Calculated properties

Calculations on tetragonal PdO [P42/mmc, No. 131] with GGA-PBEsol yield a volume of 12 Å³/atom. Experimentally, it has a volume of 12.23 Å³/atom (diffraction).
Calculations on c-BAs (under uniaxial strain of +1.6% in the [001] direction) with r²SCAN yield a volume of 14 Å³/atom. Experiment gives unstrained BAs (F-43m) a volume of 13.63 Å³/atom (diffraction).
With HSE06+D3(BJ), we obtain for B2NP [Cm, No. 8] a theoretical band gap of 0.0 eV.
Calculations on hexagonal close-packed Li (under uniaxial strain of -1.5% in the [0001] direction) with MEAM (force field) yield an energy relative to the unstrained cell of 0.353 meV/atom and a uniaxial stress, positive in tension of -0.351 GPa.